DFT results

RPA@r2SCAN predicts that epsilon-dititanium nitride has a ΔE_f of -1.31 eV atom⁻¹. In the lab, Ti2N (P42/mnm) shows a formation enthalpy of -397.4 kJ/mol (handbook value quoted as experimental).
HSE12s gives CSiSn [P3̄m1, no. 164] (using the GeSiC cell parameters) an average DOS within approximately ±0.2 eV of the Fermi level of 0.057 states/eV per atom.
DFT-r2SCAN gives GeLaMgPd₂ [I4̄m2, no. 119] an average DOS within approximately ±0.2 eV of the Fermi level of 0.641 states/eV per atom, a polarization-averaged intraband plasma energy of 4.198 eV, a basal-plane Drude plasma energy ħω_p of 4.682 eV, a Drude ħω_p (c-axis component) of 3.005 eV, a mean ρ_0 × λ over crystal directions of 13.83 10⁻¹⁶ Ω m² and a bulk resistivity × MFP, basal plane of 11.07 10⁻¹⁶ Ω m².
DFT (LDA) gives Al₃InP₂Sb₂ [Amm2, no. 38] a volume of 25.1 Å³ per atom.
DFT-PBEsol predicts that RbNa2LaI6 [R3] has an elastic tensor component C33 of 15.92 GPa, an elastic tensor component C44 of 4.47 GPa, a Voigt-Reuss-Hill Poisson ratio ν_VRH of 0.359, a polycrystalline longitudinal sound velocity of 2.031 km/s, a transverse elastic wave velocity in the polycrystal of 0.953 km/s and a Debye temperature from elastic constants of 91.19 K.
DFT-PBEsol gives MgSi2O5 [Cmcm] a ΔE_f of -2.68 eV atom⁻¹.
DFT-PBEsol gives Pb₄SSnTe₄ [R3m, no. 160] an electron band mass of 0.12 m_e.
DFT-r2SCAN predicts that GaInTiY [F4̄3m, no. 216] (remark: not the ground state) has an average DOS within approximately ±0.2 eV of the Fermi level of 0.626 states/eV per atom, a mean Fermi velocity ⟨v_F⟩ of 4.369 10⁵ m/s, a spin polarization P close to the Fermi level of 31.66 % and a highest spin moment of any atom of 1.510 Bohr magnetons.
DFT-r2SCAN predicts that IrMoNiW [Pmmm, no. 47] has an average DOS within approximately ±0.2 eV of the Fermi level of 0.620 states/eV per atom and a mean Fermi velocity ⟨v_F⟩ of 4.372 10⁵ m/s.
PET-OMat-S (machine-learned potential) predicts that Rh₃Sn [P6₃/mmc, no. 194] has a volume of 15.6 Å³ per atom.
GFN1-xTB (tight binding) gives InAl3P2As2 [P-4m2] (-1% uniaxial strain along [110]) a volume of 22.8 Å³ per atom.
r2SCAN+D4 predicts that In₂O₃ (indium sesquioxide) [R3̄, no. 148] (+1.5% shear deformation between [112̄0] and [11̄00]) has a relative permittivity ε_r (electronic contribution, averaged over directions) of 4.253 and a direction-averaged n(0) of 2.062. In experiments on unstrained In2O3 (Ia-3), the electronic permittivity is 4.5 and the refractive index is 1.95 (at 1250 nm).